When unstrained BAs (F-43m) is measured, the volume is 13.63 Å³/atom (diffraction).
Task: estimate the DFT (PBEsol) result for cubic boron arsenide (+3.6% uniaxial strain along [111]).
Answer: volume 14 Å³ per atom

Experiment gives Ge (Fd-3m) a volume of 22.63 Å³/atom (298 K, diffraction).
Task: estimate the GFN1-xTB (tight binding) result for germanium.
Answer: volume 24 Å³ per atom

Task: estimate the DFT (PBE) result for LiNaO [#216].
Answer: volume 12 Å³ per atom

In the lab, unstrained Cu (Fm-3m) shows a volume of 11.81 Å³/atom (diffraction).
Q: What does DFT-LDA give for copper (-0.75% biaxial strain in the (001) plane)?
A: The volume is 11 Å³ per atom.

When unstrained SiO2 (P3221) is measured, the volume is 12.56 Å³/atom (diffraction).
Q: What does PBEsol+D3 give for alpha-quartz silica [#152] (+3.6% uniaxial strain along [0001])?
A: The volume is 12 Å³ per atom.

Q: What does r2SCAN meta-GGA give for TaWGe$_2$Si$_2$ [#99]?
A: The volume is 15 Å³ per atom.

In the lab, CaZn2Sb2 (P-3m1) shows a volume of 25.50 Å³/atom (diffraction).
Q: What does DFT (PBEsol) give for CaZn2Sb2 [P-3m1]?
A: The volume is 25 Å³ per atom.

In the lab, CuAlO2 (R-3m) at ambient pressure shows a volume of 10.04 Å³/atom (diffraction).
Task: estimate the DFT-LDA result for delafossite copper aluminum oxide [#166] (at 8 GPa).
Answer: volume 9 Å³ per atom